Calculated properties

TaNb3As2N2 [Cm] was studied in PET-OMAD-S (machine-learned potential), where its energy of formation equals -0.8 eV per atom.
rock-salt indium monophosphide [Fm-3m] was studied in DFT-LDA, where its volume equals 20 Å³ per atom. In experiments on InP (F-43m), the volume is 25.03 Å³/atom (diffraction).